## Co5Ni2SiGe3 (space group P-6m2), at 12 GPa
DFT-PBEsol results
near-Fermi-level density of states (DOS, window half-width ≈ 0.4 eV): 0.835 states/eV per atom
degree of spin polarisation around EF: -21.13 %
max. atomic spin moment ms: 0.696 μB

## BaNi2PAs (space group P4mm), spins alternating (100) planes
TPSS results
remark: doubtful
near-Fermi-level density of states (DOS, window half-width ≈ 0.4 eV): 0.703 states/eV per atom

## LaFe3Si2 (space group P6/mmm), spins ferromagnetic
DFT (LDA) results
near-Fermi-level density of states (DOS, window half-width ≈ 0.4 eV): 1.073 states/eV per atom
degree of spin polarisation around EF: -53.88 %
max. atomic spin moment ms: 1.145 μB

## perovskite SrVO3, spins alternating (001) planes
DFT-PBEsol results
near-Fermi-level density of states (DOS, window half-width ≈ 0.4 eV): 0.334 states/eV per atom
energy relative to the ferromagnetically initialized configuration: -6.90 meV per V atom

## HfZrNbN3 (space group P-3m1), +3% biaxial strain in the (0001) plane, other dimensions held
DFT-PBE results
near-Fermi-level density of states (DOS, window half-width ≈ 0.4 eV): 0.369 states/eV per atom

## TaTiN2 (space group P-6m2)
DFT (r2SCAN) results
near-Fermi-level density of states (DOS, window half-width ≈ 0.4 eV): 0.254 states/eV per atom
degree of spin polarisation around EF: -42.86 %
max. atomic spin moment ms: 0.704 μB

## Th2Sb2SeS (space group P21/m), at 3 GPa
DFT-PBEsol results
near-Fermi-level density of states (DOS, window half-width ≈ 0.4 eV): 0.550 states/eV per atom

## Nb2Mo2S5Se3 (space group P3m1), +1.6% biaxial strain in the (0001) plane
PBE+D3(BJ) results
remark: doubtful
near-Fermi-level density of states (DOS, window half-width ≈ 0.4 eV): 0.381 states/eV per atom

## TiRuO4 (space group Pmn21), -0.75% uniaxial strain along [001]
DFT-PBEsol results
remark: doubtful
near-Fermi-level density of states (DOS, window half-width ≈ 0.4 eV): 0.428 states/eV per atom
degree of spin polarisation around EF: -5.10 %

## Ca3NiReSe7 (space group I4mm), at 4.5 GPa
DFT-PBEsol results
near-Fermi-level density of states (DOS, window half-width ≈ 0.4 eV): 0.530 states/eV per atom

## NbWHf2Ge8 (space group Pmmm), on the lattice of NbWMo2Ge8
PBE+rVV10L results
near-Fermi-level density of states (DOS, window half-width ≈ 0.4 eV): 0.401 states/eV per atom

## TaWSSe3 (space group Pm)
TPSS results
near-Fermi-level density of states (DOS, window half-width ≈ 0.4 eV): 0.326 states/eV per atom

## Hf3NbO8 (space group Pm-3m)
SCAN results
remark: doubtful: the average over energy may be far from the value at the Fermi level itself, and can even change the other way
near-Fermi-level density of states (DOS, window half-width ≈ 0.4 eV): 0.331 states/eV per atom

## Hf2VRh (space group Cmmm)
DFT-PBEsol results
near-Fermi-level density of states (DOS, window half-width ≈ 0.4 eV): 1.021 states/eV per atom
degree of spin polarisation around EF: -16.47 %
max. atomic spin moment ms: 1.008 μB

## RuCo3NiSi10 (space group Cm), at 4 GPa
DFT (r2SCAN) results
remark: doubtful: the cells may differ in a second way, such as a distortion that only some of them made, so their differences needn't come from the stated change
near-Fermi-level density of states (DOS, window half-width ≈ 0.4 eV): 0.263 states/eV per atom

## TiV2NbO8 (space group Cmm2), -1% uniaxial strain along [001]
AM05 results
near-Fermi-level density of states (DOS, window half-width ≈ 0.4 eV): 0.405 states/eV per atom
degree of spin polarisation around EF: 75.53 %
max. atomic spin moment ms: 1.342 μB

## HfZrTi2Si8 (space group Cm), at 8 GPa
DFT (r2SCAN) results
near-Fermi-level density of states (DOS, window half-width ≈ 0.4 eV): 0.231 states/eV per atom

## HfZr3Cu2 (space group P2/m), +4.5% shear strain between [001] and [010]
DFT-PBEsol results
near-Fermi-level density of states (DOS, window half-width ≈ 0.4 eV): 0.698 states/eV per atom

## WMoB4 (space group R-3m), +0.75% biaxial strain in the (10-10) plane
DFT (LDA) results
near-Fermi-level density of states (DOS, window half-width ≈ 0.4 eV): 0.288 states/eV per atom

## TiTaNb4N6 (space group P3m1)
DFT-PBE results
near-Fermi-level density of states (DOS, window half-width ≈ 0.4 eV): 0.289 states/eV per atom

## MoNb5N6 (space group P-6m2)
DFT (LDA) results
near-Fermi-level density of states (DOS, window half-width ≈ 0.4 eV): 0.302 states/eV per atom

## MnCo3 (space group P4/mmm)
DFT-PBE results
near-Fermi-level density of states (DOS, window half-width ≈ 0.4 eV): 1.741 states/eV per atom
max. atomic spin moment ms: 2.130 μB
measured: Co0.75Mn0.25 (alloy, Fm-3m): ordered moment = 0.6 μB (for Co, average moment)

## TaZr2SnSe3S5 (space group P3m1)
DFT-PBE results
near-Fermi-level density of states (DOS, window half-width ≈ 0.4 eV): 0.429 states/eV per atom

## AuAg9In2 (space group Cmmm)
DFT (LDA) results
near-Fermi-level density of states (DOS, window half-width ≈ 0.4 eV): 0.289 states/eV per atom

## InB7N6P2 (space group Cm), at 1.5 GPa
PBE+D4 results
near-Fermi-level density of states (DOS, window half-width ≈ 0.4 eV): 0.099 states/eV per atom

## AuFeOTe (space group Cmme), -0.75% biaxial strain in the (001) plane
DFT-PBE results
remark: doubtful: the average over energy may be far from the value at the Fermi level itself, and can even change the other way
near-Fermi-level density of states (DOS, window half-width ≈ 0.4 eV): 0.723 states/eV per atom

## Zr10AlIn6Sn (space group P-31m), on the lattice of Zr10AlPb6Sn
DFT (r2SCAN) results
near-Fermi-level density of states (DOS, window half-width ≈ 0.4 eV): 0.920 states/eV per atom

## Mn3Co6Ga2Sn (space group P-3m1), on the lattice of Mn3Co6Ga2Ge
DFT-PBEsol results
near-Fermi-level density of states (DOS, window half-width ≈ 0.4 eV): 0.514 states/eV per atom
max. atomic spin moment ms: 2.780 μB

## NbZrTi2O8 (space group P-4m2)
DFT (r2SCAN) results
remark: doubtful
near-Fermi-level density of states (DOS, window half-width ≈ 0.4 eV): 0.303 states/eV per atom
degree of spin polarisation around EF: 87.26 %

## IrNi7Ge2Si6 (space group Pm), +3% biaxial strain in the (001) plane
DFT-PBEsol results
near-Fermi-level density of states (DOS, window half-width ≈ 0.4 eV): 0.309 states/eV per atom

## HfZr2N3 (space group P-3m1), -0.5% uniaxial strain along [11-20]
DFT (r2SCAN) results
near-Fermi-level density of states (DOS, window half-width ≈ 0.4 eV): 0.254 states/eV per atom
elastic strain energy: 0.458 meV atom⁻¹
uniaxial tensile stress (negative in compression): -2.379 GPa

## manganese telluride (MnTe) (space group Cmcm), +2.4% uniaxial strain along [010]
DFT (r2SCAN) results
near-Fermi-level density of states (DOS, window half-width ≈ 0.4 eV): 0.271 states/eV per atom
max. atomic spin moment ms: 4.022 μB
measured: unstrained MnTe (NiAs type, P63/mmc): ordered moment = 5 μB (for Mn)